Ca2Mn3O8 [No. 12]
functional: GGA-PBEsol
volumetric mass density: 4.202 g/cm³
⟨dNN⟩: 1.934 Å
a: 10.95 Å
lattice parameter b: 5.808 Å
cell length c: 4.919 Å
interaxial angle β in the conventional cell: 109.6 degrees
experiment: a = 11.008, b = 5.84, c = 4.937 Å (4 K, neutron powder diffraction, on the paper's own axes)

GaAlN2 [No. 187]
functional: GGA-PBE
volume per atom: 10.8 A^3/atom

ScInN2 [No. 156]
functional: PET-OMat-S (machine-learned potential)
volume per atom: 15.3 A^3/atom

WMoO6, nanosheet, biaxially strained in plane by -2%
functional: r²SCAN
remark: doubtful
ionization potential (IP): 8.89 eV